{"compound": "Cd2Zr2P3Cl3", "space_group": "C2/m", "method": "HSE06@PBE", "theoretical bandgap [eV]": 1.61}
{"compound": "GaAlPSb", "system": "(11-20) film, about 8 Å thick (on the ordered crystal's own axes), with Bi for the outermost Sb", "method": "HSE06@PBE", "theoretical smallest valence-to-conduction band gap at the same k-point [eV]": 1.601}
{"compound": "rhombohedral potassium niobate", "space_group": "R3m", "system": "Nb-site Hf, 1-in-7 replacement", "method": "PBE", "net spin magnetisation per cell [μ_B]": 0.990, "highest spin magnetic moment among all atomic sites [μ_B]": 0.081}
{"compound": "RuFe2Ni3", "space_group": "P4/mmm", "method": "PBEsol", "net spin moment [μ_B/atom]": 1.18}
{"compound": "antifluorite lithium selenide", "system": "neutral Se self-interstitial, 48-atom supercell, Se-rich conditions", "method": "LDA", "remark": "doubtful: it includes the strain energy of another functional's geometry", "formation energy [eV]": 1.43}
{"compound": "Zr2Rh2BiSb", "space_group": "R3m", "system": "Pb substituting for Bi, 1 in 4", "method": "LDA", "remark": "doubtful: it includes the strain energy of another functional's geometry", "substitutional energy [eV]": 0.86}
{"compound": "Au", "space_group": "Fm-3m", "system": "(001) surface, 6.1 Å film", "method": "EAM (force field)", "E_surf [J m-2]": 0.92, "lab value": "Au (fcc, Fm-3m): mean surface energy 1.4 J/m²"}
{"compound": "copper (Cu)", "space_group": "Fm-3m", "method": "r2SCAN", "atomic volume [Å^3/atom]": 11.4, "lab value": "volume 11.79 Å³/atom (293 K, diffraction)"}
{"compound": "Sb2Se2Te", "space_group": "R-3m", "system": "sheet, 3 ML", "method": "PBE+D3(BJ)", "ionisation energy [eV]": 4.99}
{"compound": "InGaS3(11-20)", "space_group": "R3c", "system": "t_film = 6.4 Å", "method": "PBEsol", "⟨dNN⟩ [Å]": 2.323, "slab thickness between the outermost nuclei [Å]": 5.663, "separation of the closest pair of atoms [Å]": 2.207}
{"compound": "Sr2MgReO6", "space_group": "Fm-3m", "method": "PBE", "remark": "doubtful", "density of states within about 0.4 eV of the Fermi energy [states/eV per atom]": 0.321, "spin polarisation of the electronic states near the Fermi level [%]": 58.68}
{"compound": "chromium monoboride (CrB)", "system": "(001) film, about 7 Å thick, with iron in place of the outermost chromium", "method": "PBE", "work function Φ [eV]": 4.75}
{"compound": "CuFeTi2O6", "space_group": "R3", "system": "neutral Ti monovacancy (site 1 of 2), 40-atom supercell", "method": "PBEsol", "mean outward relaxation of the nearest neighbours around the defect [Å]": 0.219, "maximum displacement of a host atom from its unrelaxed position [Å]": 0.327}
{"compound": "MoSeTe", "space_group": "P-6m2", "system": "Nb substituting for Mo (next to 6 Se), 1 in 8", "method": "LDA", "remark": "doubtful: it includes the strain energy of another functional's geometry", "substitutional energy [eV]": -0.86}
{"compound": "Fe2CoPd(110)", "space_group": "P4/mmm", "system": "t_film = 5.7 Å", "method": "PBE", "net spin moment [μ_B/atom]": 1.98}
{"compound": "Zr5Al2C3", "space_group": "C2/m", "system": "Zr-site W (site 3 of 3), 1-in-15 replacement", "method": "PBEsol", "lattice parameter a [Å]": 5.688, "unit-cell edge length b [Å]": 3.283, "lattice parameter c [Å]": 17.04, "mean distance between the dopant and its 3 nearest neighbours [Å]": 2.128, "relative variation of the volume per atom [%]": -2.290}
{"compound": "Ge3SSeTe", "space_group": "Cm", "method": "HSEsol", "theoretical smallest valence-to-conduction band gap at the same k-point [eV]": 0.264}
{"compound": "WCr2P3(11-20)", "space_group": "P-6m2", "system": "t_film = 6.2 Å", "method": "PBEsol", "remark": "doubtful", "work function Φ [eV]": 4.70}
{"compound": "Co2GeS2Se", "space_group": "P21", "method": "MACE-MPA-0 (machine-learned potential)", "atomic volume [Å^3/atom]": 14.8}
{"compound": "bcc molybdenum(110)", "system": "t_film = 13.4 Å", "method": "LDA", "density of states within about 0.2 eV of the Fermi energy [states/eV per atom]": 0.788}
{"compound": "GeSiO4", "space_group": "P21", "system": "neutral Ge monovacancy, 24-atom simulation cell, with respect to the elemental phases", "method": "PBE+D3", "remark": "doubtful: it includes the strain energy of another functional's geometry", "formation energy [eV]": 11.08}
{"compound": "molybdenum mononitride (MoN)", "space_group": "P63/mmc", "system": "(10-10) facet, t_film = 4.9 Å", "method": "BLYP", "theoretical bandgap [eV]": 0.00, "lab value": "bulk MoN (hexagonal, ordered, P63mc): band gap 0 eV (a metal, no gap)"}
{"compound": "2H-aluminum phosphide", "method": "LDA", "atomic volume [Å^3/atom]": 20.1}
{"compound": "TiNbSi4", "space_group": "Amm2", "system": "neutral Ti monovacancy, 30-atom simulation cell, with respect to the elemental phases", "method": "r2SCAN", "formation energy [eV]": 2.18}
{"compound": "KSnAs", "space_group": "P63mc", "system": "(10-10) surface, 3.6 Å film", "method": "r2SCAN", "ionisation energy [eV]": 4.36}
{"compound": "VNbO4(100)", "space_group": "Imm2", "system": "t_film = 8.0 Å", "method": "PBE", "work function Φ [eV]": 4.29}
{"compound": "ScGaO3", "space_group": "R32", "method": "PBEsol", "atomic volume [Å^3/atom]": 10.7}
{"compound": "SnSiO4", "space_group": "P-421m", "system": "Sn-site Bi, 1-in-4 replacement", "method": "PBE", "theoretical largest spacing between adjacent energy levels near the Fermi level [eV]": 0.936, "theoretical HOMO-LUMO gap [eV]": 0.000}
{"compound": "K4AgAuSb2", "space_group": "C2/m", "system": "neutral Sb-on-Au antisite, 32-atom simulation cell, with respect to the elemental phases", "method": "PBE", "remark": "doubtful", "formation energy [eV]": 1.06}
{"compound": "WMo2(10-10)", "space_group": "P-3m1", "system": "t_film = 7.6 Å", "method": "MACE-MPA-0 (machine-learned potential)", "E_surf [J m-2]": 3.12}
{"compound": "FePtNi2", "space_group": "Pmmm", "method": "SevenNet-l3i5 (machine-learned potential)", "remark": "without LO-TO splitting", "highest Γ-point phonon frequency [cm-1]": 221}
{"compound": "wurtzite silver bromide(11-20)", "system": "t_film = 4.4 Å", "method": "PBE0+D3(BJ)", "electron affinity (EA) [eV]": 2.91, "lab value": "AgBr (Fm-3m): electron affinity 3.5 eV (approximate value)"}